We ran r2SCANh on Tl$_2$HgO$_2$ (thallium mercury oxide) in C2/m and found that its mean atomic volume is 23 Å^3/atom. We ran r2SCAN+rVV10 on vanadium(III) oxide bromide (VOBr) in Pmmn and found that its mean atomic volume is 18 Å^3/atom. Experimentally, VOBr (Pmmn) has a volume of 17.92 Å³/atom (diffraction).